{"formula": "KCoO₂", "sg": "#129", "case": "under biaxial strain of -1% in the (001) plane", "xc": "DFT-r2SCAN", "remark": "not the ground state", "volume [Å³/atom]": 14.2, "experiment": "unstrained KCoO2 (P4/nmm): volume = 14.36 Å³/atom (diffraction)"}
{"formula": "GaAl₂P₃", "sg": "#119", "xc": "PET-MAD-S 1.6+D3(BJ) (machine-learned potential)", "volume [Å³/atom]": 20.1}
{"formula": "NaICl₆", "sg": "#148", "xc": "PBEsol+SOC", "volume [Å³/atom]": 27.6}
{"formula": "AuInTe2", "sg": "I-42d", "xc": "DFT-HSE06", "volume [Å³/atom]": 33.2}
{"formula": "Cu₂Al", "sg": "#139", "xc": "SevenNet-0 (machine-learned potential)", "volume [Å³/atom]": 12.7}
{"formula": "Pt₂AuZn₃", "sg": "#123", "case": "at p = 4.5 GPa", "xc": "DFT-PBEsol", "volume [Å³/atom]": 14.1}
{"formula": "SrRhGa", "sg": "#129", "case": "under biaxial strain of +0.75% in the (001) plane", "xc": "r²SCAN+SOC", "volume [Å³/atom]": 24.1}
{"formula": "rutile GeO2", "sg": "P42/mnm", "xc": "rigid-ion Morse (force field)", "volume [Å³/atom]": 9.4, "experiment": "volume = 9.22 Å³/atom (diffraction)"}
{"formula": "kesterite Cu₂ZnGeTe₄", "xc": "DFT (LDA)", "volume [Å³/atom]": 26.2}
{"formula": "Cd₂MnO₃", "sg": "#186", "xc": "SOGGA", "remark": "not the ground state", "volume [Å³/atom]": 14.9}
{"formula": "Sr₂LuWO₆", "sg": "#12", "xc": "PET-OMAD-S (machine-learned potential)", "volume [Å³/atom]": 13.5}
{"formula": "LiHfIrSn", "sg": "F-43m", "xc": "DFT-PBEsol", "volume [Å³/atom]": 16.3}
{"formula": "Cs₃KAu₄", "sg": "#221", "xc": "DFT (LDA)", "volume [Å³/atom]": 39.4}
{"formula": "CaScSb", "sg": "I4/mmm", "xc": "DFT-PBEsol", "volume [Å³/atom]": 26.7}
{"formula": "WNiPt3", "sg": "Cm", "xc": "EAM (force field)", "volume [Å³/atom]": 14.6}
{"formula": "Na₃Li₂I₅", "sg": "#44", "xc": "DFT-r2SCAN", "volume [Å³/atom]": 34.1}